DFT results

G0W0@PBE run on Tl4Ta2S11 (P-1, No. 2), at the r2SCAN+rVV10 geometry finished: calculated direct gap Eg^dir = 2.33 eV
r²SCAN0 run on red lead (Pb3O4) finished: E_f = -1.10 eV/atom; vs experiment: formation enthalpy = -734.7 kJ/mol (tetragonal, 298 K)
r²SCAN+D3 run on NdB4 (P4/mbm, No. 127) finished: E_f = -0.65 eV/atom; vs experiment: formation enthalpy = -0.552 eV per atom (give or take 0.016, at 298 K)
r2SCAN run on tetragonal Ni3P finished: C33 = 299 GPa, C44 = 69.1 GPa, C66 = 80.6 GPa